First-principles data

When Rb2PdC2 (P-3m1) is measured, the volume is 26.30 Å³/atom (diffraction). DFT (PBE) predicts that the rubidium palladium carbide Rb₂PdC₂ [P3̄m1] has a V/N of 28 Å3/atom.

PET-MAD-S 1.6 (machine-learned potential) gives the scandium aluminum nitride ScAlN₂ [P3m1] a V/N of 12 Å3/atom.

Experimentally, TaC (Fm-3m) has a volume of 11.04 Å³/atom (diffraction). revPBE gives rock-salt TaC [Fm3̄m] a V/N of 11 Å3/atom.

DFT (PBEsol) predicts that Ge2SiC3 [P3m1] has a V/N of 12 Å3/atom.